First-principles data

According to hybrid DFT (HSE06), chalcopyrite silver aluminium diselenide ([100] axis strained uniaxially by -2%) has a theoretical direct band gap of 2.328 eV. As measured, unstrained AgAlSe2 (I-42d) has a band gap of 2.55 eV.
According to r2SCAN+D3(BJ), rhombohedral SrCdAsI [R-3m] (+2% (0001) biaxial strain) has a volume of 33.1 Å^3/atom.